Calculated properties

SrAl2As2 (R-3m) (at 600 K) was studied in r2SCAN+rVV10, where its κ_L equals 5.7 W/(m·K), its lattice thermal conductivity without isotope scattering equals 5.7 W/(m·K), its polycrystalline lattice thermal conductivity (100 nm grain size) equals 4.3 W/(m·K), its phonon thermal diffusivity equals 3.5 mm²/s, its C_V per unit volume equals 1.65 MJ/(m³ K) and its heat-capacity-weighted anharmonic linewidth-to-frequency ratio in percent equals 1.8.

Na2ZrSe3 (C2/m) (temp. 300 K) was studied in DFT-r2SCAN, where its lattice thermal conductivity along the a axis equals 1.8 W/(m·K), its κ_L along b equals 1.5 W/(m·K) and its κ_L along c equals 1.1 W/(m·K).

Within DFT-r2SCAN, CaBiRuO6 (P-31c) (temp. 300 K) is found to have a κ_L of 5.2 W/(m·K), a lattice thermal conductivity without isotope scattering of 5.3 W/(m·K), a polycrystalline lattice thermal conductivity (100 nm grain size) of 3.4 W/(m·K), a phonon thermal diffusivity of 2.2 mm²/s, a C_V per unit volume of 2.36 MJ/(m³ K) and a heat-capacity-weighted anharmonic linewidth-to-frequency ratio in percent of 1.6.

Experiment gives Sb2S3 (Pnma) a thermal conductivity of 1.3 W/(m K) (300 K). Within r2SCAN+rVV10, Sb2S3 (P21/c) (at 300 K) is found to have a κ_L of 1.8 W/(m·K), a lattice thermal conductivity without isotope scattering of 1.9 W/(m·K), a polycrystalline lattice thermal conductivity (100 nm grain size) of 1.4 W/(m·K), a phonon thermal diffusivity of 1.3 mm²/s, a C_V per unit volume of 1.47 MJ/(m³ K) and a heat-capacity-weighted anharmonic linewidth-to-frequency ratio in percent of 1.8.

β-MoSi2 (temp. 600 K) was studied in DFT-r2SCAN, where its lattice thermal conductivity along the a axis equals 7.9 W/(m·K), its κ_L along b equals 7.9 W/(m·K) and its κ_L along c equals 13 W/(m·K).

2H-CuAlO2 (temp. 600 K) was studied in DFT-r2SCAN, where its lattice thermal conductivity along the a axis equals 24 W/(m·K), its κ_L along b equals 24 W/(m·K) and its κ_L along c equals 30 W/(m·K).

Within r2SCAN+rVV10, PtSn3S8 (R-3m) (at 300 K) is found to have a lattice thermal conductivity along the a axis of 20 W/(m·K), a κ_L along b of 20 W/(m·K) and a κ_L along c of 2.2 W/(m·K).

FeVSe2 (P-4m2) (temp. 600 K) was studied in r2SCAN+rVV10 (remark: metallic, and in good metals electrons carry most of the heat; the lattice part leaves out scattering by electrons, so may be too high), where its lattice thermal conductivity along the a axis equals 6.4 W/(m·K), its κ_L along b equals 6.4 W/(m·K) and its κ_L along c equals 0.92 W/(m·K).

Within DFT-r2SCAN, SrMg3(P2O7)2 (P2_1/c) (temp. 300 K) is found to have a κ_L of 3.5 W/(m·K), a lattice thermal conductivity without isotope scattering of 3.5 W/(m·K), a polycrystalline lattice thermal conductivity (100 nm grain size) of 2.6 W/(m·K), a phonon thermal diffusivity of 1.5 mm²/s, a C_V per unit volume of 2.33 MJ/(m³ K) and a heat-capacity-weighted anharmonic linewidth-to-frequency ratio in percent of 1.6.

Within DFT-r2SCAN, Sr3AgBiO6 (R-3c) (temp. 300 K) is found to have a κ_L of 1.6 W/(m·K), a lattice thermal conductivity without isotope scattering of 1.6 W/(m·K), a polycrystalline lattice thermal conductivity (100 nm grain size) of 1.4 W/(m·K), a phonon thermal diffusivity of 0.70 mm²/s, a C_V per unit volume of 2.31 MJ/(m³ K) and a heat-capacity-weighted anharmonic linewidth-to-frequency ratio in percent of 5.1.

Within r2SCAN+rVV10, Rb2YBiSe4 (P2/m) (temp. 600 K) is found to have a κ_L of 1.0 W/(m·K), a lattice thermal conductivity without isotope scattering of 1.0 W/(m·K), a polycrystalline lattice thermal conductivity (100 nm grain size) of 0.87 W/(m·K), a phonon thermal diffusivity of 0.77 mm²/s, a C_V per unit volume of 1.33 MJ/(m³ K) and a heat-capacity-weighted anharmonic linewidth-to-frequency ratio in percent of 5.3.

Ca5Bi3F (I4/mcm) (at 300 K) was studied in r2SCAN+rVV10, where its lattice thermal conductivity along the a axis equals 1.0 W/(m·K), its κ_L along b equals 1.0 W/(m·K) and its κ_L along c equals 1.1 W/(m·K).

Sr2LaPtO6 (P2_1/c) (temp. 300 K) was studied in DFT-r2SCAN, where its lattice thermal conductivity along the a axis equals 2.2 W/(m·K), its κ_L along b equals 2.2 W/(m·K) and its κ_L along c equals 2.4 W/(m·K).

ordered SrTe0.25S0.75 (R-3m) (temp. 300 K) was studied in r2SCAN+rVV10, where its κ_L equals 5.0 W/(m·K), its lattice thermal conductivity without isotope scattering equals 5.0 W/(m·K), its polycrystalline lattice thermal conductivity (100 nm grain size) equals 3.3 W/(m·K), its phonon thermal diffusivity equals 3.7 mm²/s, its C_V per unit volume equals 1.34 MJ/(m³ K) and its heat-capacity-weighted anharmonic linewidth-to-frequency ratio in percent equals 1.2.

LaFeN2 (P3_121) (temp. 600 K) was studied in DFT-r2SCAN, where its lattice thermal conductivity along the a axis equals 3.5 W/(m·K), its κ_L along b equals 3.5 W/(m·K) and its κ_L along c equals 4.3 W/(m·K).

La2Al2GeS8 (Cmc2_1) (temp. 600 K) was studied in DFT-r2SCAN, where its lattice thermal conductivity along the a axis equals 1.3 W/(m·K), its κ_L along b equals 1.2 W/(m·K) and its κ_L along c equals 0.76 W/(m·K).